PET-OMAD-S (machine-learned potential) predicts that Ge₃HfO₈ [C2/m] has an average volume per atom of 10.1 Å³ per atom. GGA-PBEsol predicts that TaNi₅ [Cmmm] (ε_biax = -2.25% in the (001) plane) has an average volume per atom of 11.2 Å³ per atom. PET-OMat-S (machine-learned potential) predicts that Pt [Fm3̄m] (uniaxial strain ε = +3% along [001]) has an average volume per atom of 15.7 Å³ per atom. As measured, unstrained Pt (Fm-3m) has a volume of 15.09 Å³/atom (diffraction). HSE predicts that ZrGa₂ [Cmcm] has an average volume per atom of 18.3 Å³ per atom. As measured, ZrGa2 (Cmmm) has a volume of 17.69 Å³/atom (diffraction). GGA-PBEsol gives NaICl₂ [P6₃/mmc] an average volume per atom of 31.9 Å³ per atom. EAM (force field) gives PtNiCu₂ [I4̄m2] an average volume per atom of 11.7 Å³ per atom. GGA-PBEsol predicts that YRu₂P₂ [I4/mmm] has an average volume per atom of 15.3 Å³ per atom. GGA-PBEsol predicts that TaNbCo10 [C2/m] has an average volume per atom of 11.3 Å³ per atom. HSE gives CrB-type NbB [Cmcm] (ε_biax = +0.8% in the (001) plane) an average volume per atom of 11.4 Å³ per atom. Experimentally, unstrained NbB (Cmcm) has a volume of 11.39 Å³/atom (diffraction). r²SCAN predicts that FrPtH₂ [Cmcm] has an average volume per atom of 23.4 Å³ per atom. r²SCAN+rVV10 predicts that NiCuS₂ [P4̄m2] has an average volume per atom of 16.8 Å³ per atom. MS1 predicts that wurtzite GaAs [P63mc] (-1% biaxial strain in the (11-20) plane) has an average volume per atom of 22.8 Å³ per atom. As measured, unstrained GaAs (F-43m) has a volume of 22.59 Å³/atom (diffraction). MACE-MPA-0 (machine-learned potential) predicts that HfIn₂ [P4/mmm] has an average volume per atom of 23.6 Å³ per atom. GGA-PBEsol predicts that Pb₅SSe₃Te [I4mm] has an average volume per atom of 29.0 Å³ per atom. mBEEF gives VFe₃Se₄ [P4̄3m] (remark: doubtful) an average volume per atom of 22.9 Å³ per atom. TM gives NiB₄ [R3̄m] an average volume per atom of 7.1 Å³ per atom. HISS predicts that Cu₄Zn₂SiGeS₈ [Pm] has an average volume per atom of 18.4 Å³ per atom. LDA predicts that In₄AlN₂Sb₃ [R3m] has an average volume per atom of 24.3 Å³ per atom. r²SCAN gives Ga3PSb2 [P3m1] (at 1 GPa) an average volume per atom of 25.5 Å³ per atom. r²SCAN gives CuCd₂InSe₄ [Cm] (ε_biax = +2% in the (010) plane) an average volume per atom of 27.2 Å³ per atom. r²SCANh+SOC gives FrBiF₆ [R3̄] an average volume per atom of 19.5 Å³ per atom. HSE gives CuAgMnSiTe4 [I-4] an average volume per atom of 29.3 Å³ per atom. BEEF-vdW gives RuPtRhAl₃ [Amm2] an average volume per atom of 14.6 Å³ per atom. PET-OMat-S (machine-learned potential) predicts that Ta3Pb [Cmcm] has an average volume per atom of 19.7 Å³ per atom.